DFT results

NaCl-type LuN / WC / density of states within about 0.2 eV of the Fermi level: 0.038 states/eV per atom
HfVO4 [Cmmm], +1.5% uniaxial strain along [001] / DFT-PBE / volume: 11.5 Å³/atom
elpasolite K2NaAlF6 / DFT-PBEsol / volume: 13.4 Å³/atom; vs measured: volume 13.36 Å³/atom (diffraction)
monoclinic ordered Hf0.25Zr0.75N [C2/m], -2.4% uniaxial strain parallel to [100] / DFT-r2SCAN / density of states within about 0.4 eV of the Fermi level: 0.289 states/eV per atom
monoclinic ordered Ge0.5Sn2.5N4 [Pm] / DFT-PBE / shear modulus (Hill average): 35.32 GPa / Young's modulus (Hill average): 92.82 GPa / Poisson's ratio (Hill average): 0.314 / Vickers hardness (empirical estimate): 5.334 GPa / longitudinal speed of sound in a polycrystal: 4.785 km/s / transverse speed of sound in a polycrystal: 2.492 km/s
TiSnSe4, atomically thin sheet / DFT-r2SCAN (remark: doubtful: it includes the strain energy of another functional's geometry) / formation energy: -0.78 eV/atom
trigonal Cd2BiAsS6 [P-31m], P-31m site ordering, fraction of unlike pairs = 33% / DFT-PBE / energy relative to the P-31m order with 67% unlike pairs: 19.73 meV/atom
R8 Si [R-3], biaxially strained by -1% in the (0001) plane / SCC-DFTB (tight binding) / calculated band gap: 0.61 eV; vs measured: unstrained Si (cubic, Fd-3m): band gap 1.12 eV (298 K)